{"compound": "La12Co6In", "space_group": "Im-3", "method": "GGA-PBE", "highest spin moment of any atom [μB]": 0.000}
{"compound": "CuFe2S4", "space_group": "Fd-3m", "system": "at 1.5 GPa", "method": "r2SCAN meta-GGA", "remark": "doubtful: two programs disagree under PBEsol", "highest spin moment of any atom [μB]": 1.586}
{"compound": "MnZnS2", "space_group": "Cm", "system": "+0.75% biaxial strain in the (001) plane", "method": "GGA-PBEsol", "highest spin moment of any atom [μB]": 4.008, "E(ε) − E(0) [meV atom⁻¹]": 0.622, "average in-plane stress (tensile positive) [GPa]": 0.762}
{"compound": "Ca3YCrO6", "space_group": "R-3c", "method": "r2SCAN meta-GGA", "highest spin moment of any atom [μB]": 2.790}
{"compound": "NbVO4", "space_group": "I4_1md", "system": "-4.5% uniaxial strain along [001]", "method": "HSE06 hybrid DFT", "highest spin moment of any atom [μB]": 1.403}
{"compound": "YMn2O4", "space_group": "C2/c", "method": "GGA-PBE", "remark": "not the ground state", "highest spin moment of any atom [μB]": 4.388}
{"compound": "Rb2NaCo3F12", "space_group": "C2/m", "method": "PBE+U", "highest spin moment of any atom [μB]": 3.260}
{"compound": "MgMn2Ga7Sn2", "space_group": "C2/c", "method": "GGA-PBE", "highest spin moment of any atom [μB]": 2.100}
{"compound": "BaBiNiO4", "space_group": "Pnma", "method": "PBE+U", "highest spin moment of any atom [μB]": 2.010}
{"compound": "AlFe3O6", "space_group": "R3", "method": "PBE+U", "highest spin moment of any atom [μB]": 4.214}
{"compound": "CuSnO2", "space_group": "I4mm", "method": "LDA (VWN)", "remark": "doubtful", "highest spin moment of any atom [μB]": 0.000}
{"compound": "CuCrO2", "space_group": "C2/m", "system": "+2.4% uniaxial strain along [001]", "method": "r2SCAN meta-GGA", "highest spin moment of any atom [μB]": 2.799, "expt.": "unstrained CuCrO2 (R-3m): ordered moment 2.8 μB (single crystal, for Cr, 5 K, neutron diffraction)"}